Computed values

AlOCl (aluminum oxychloride) (space group Pmmn), two-dimensional crystal, 2L / HSE06@PBE / electron affinity (EA): 1.39 eV
WMoS3Se (space group Cm), two-dimensional crystal, 1 monolayer / HSE06@PBE (remark: doubtful) / electron affinity (EA): 3.78 eV
InGaSe2 (space group P-3m1), sheet, 1 layer / PBEsol+D3(BJ) (remark: doubtful) / electron affinity (EA): 4.20 eV
zinc-blende aluminum nitride(110) surface, film 6.2 angstroms in thickness / WC / electron affinity (EA): 3.32 eV; vs lab value: AlN (wurtzite, P63mc): electron affinity = 1.9 eV (298 K)
AlCl3 (aluminum chloride), Se substitutional on Cl in a sheet, 4.17% Se-doped, at an in-plane biaxial strain of +1% / HSE06@PBE / electron affinity (EA): 5.61 eV
Bi2O2Se (bismuth oxyselenide) (space group I4/mmm), (101)-oriented surface, film 11.1 angstroms in thickness / DFT-PBE / electron affinity (EA): 3.14 eV
LiBeAs(100) surface (space group P4/nmm), film 11.3 angstroms in thickness / AM05 / electron affinity (EA): 2.92 eV
Cs2TiBrICl4(100) surface (space group I4mm), film 14.8 angstroms in thickness / B3LYP / electron affinity (EA): 4.19 eV
zinc-blende Si0.5Ge0.5(110) surface, H-passivated thin film, t = 13.8 Å / HSE06@PBE / electron affinity (EA): 3.27 eV
PbSnO3 (lead metastannate) (space group Cmcm), (110)-oriented surface, film 6.2 angstroms in thickness / DFT-r2SCAN / electron affinity (EA): 3.42 eV
orthorhombic magnesium silicon nitride(100) surface, film 5.3 angstroms in thickness / DFT-PBEsol / electron affinity (EA): 2.50 eV
HfSTe, two-dimensional crystal, biaxially strained in-plane by +2% / DFT (LDA) (remark: doubtful) / electron affinity (EA): 4.94 eV
WSSe (space group P3m1), sheet, 3 layers / DFT-r2SCAN (remark: doubtful) / electron affinity (EA): 5.32 eV
CuPt-ordered Al0.5Ga0.5As(11-20) surface (space group R3m), film 12.2 angstroms in thickness / DFT-PBE / electron affinity (EA): 4.12 eV
MoSeTe (space group R3m), two-dimensional crystal, 3L / HSE06@PBE (remark: doubtful) / electron affinity (EA): 3.11 eV
CoSbS (cobalt antimony sulfide) (space group P2_13), (001)-oriented surface, film 8.8 angstroms in thickness / DFT-PBE / electron affinity (EA): 4.59 eV
HfO2 (hafnium oxide) (space group Pbca), (001)-oriented surface, film 5.1 angstroms in thickness / DFT-PBE / electron affinity (EA): 4.33 eV; vs lab value: HfO2 (phase not stated): electron affinity = 2.5 eV
monoclinic gallium oxide(100) surface, film 17.9 angstroms in thickness / PBEsol+D3(BJ) / electron affinity (EA): 4.89 eV; vs lab value: electron affinity = 4 eV (single crystal, (100) face, photoemission spectroscopy)
4H-silicon carbide(10-10) surface (space group P6_3mc), H-passivated thin film, t = 10.7 Å / DFT (LDA) / electron affinity (EA): 2.33 eV
Ge3Si (space group P-4m2), (100) surface, 13.9 Å film, hydrogen-capped / DFT-PBEsol / electron affinity (EA): 3.58 eV
Sc4AlInN6 (space group C2/m), (010) surface, 14.0 Å film / DFT (LDA) / electron affinity (EA): 3.25 eV
SnGeSe2 (space group P21/m), sheet, 1 layer / HSE06@PBE / electron affinity (EA): 3.77 eV
monoclinic zirconia(001) surface (space group P2_1/c), film 10.6 angstroms in thickness / DFT (LDA) / electron affinity (EA): 3.67 eV; vs lab value: ZrO2 (phase not stated): electron affinity = 2.5 eV
SbPO4 (space group P21/m), (010) surface, 14.6 Å film / DFT-r2SCAN / electron affinity (EA): 2.90 eV
α-cristobalite-like carbon dioxide(100) surface, film 9.9 angstroms in thickness / DFT (LDA) / electron affinity (EA): 4.12 eV
trigonal tellurium(10-11) surface, film 9.5 angstroms in thickness / PBEsol+SOC / electron affinity (EA): 4.45 eV; vs lab value: Te (hexagonal, P3121): electron affinity = 4.44 eV
PbFCl-type barium hydride chloride(100) surface, film 8.7 angstroms in thickness / DFT-PBEsol / electron affinity (EA): 1.29 eV
ordered Sn0.25Si0.25Ge0.5(100) surface (space group Pmn2_1), H-passivated thin film, t = 8.2 Å / DFT-PBE / electron affinity (EA): 3.44 eV
α-cristobalite silica(001) surface (space group P4_12_12), film 5.3 angstroms in thickness / HSE06@PBE / electron affinity (EA): 4.12 eV; vs lab value: SiO2 (amorphous): electron affinity = 0.9 eV (300 K, approximate)
YSc4N5 (space group C2/m), (100) surface, 18.8 Å film / DFT-PBE / electron affinity (EA): 3.51 eV
wurtzite aluminum antimonide(11-20) surface, film 6.5 angstroms in thickness / LAK / electron affinity (EA): 4.32 eV; vs lab value: AlSb (cubic, F-43m): electron affinity = 3.6 eV
GaS (gallium(II) sulfide) (space group R-3m), two-dimensional crystal, 3L / r2SCAN+D3(BJ) / electron affinity (EA): 3.64 eV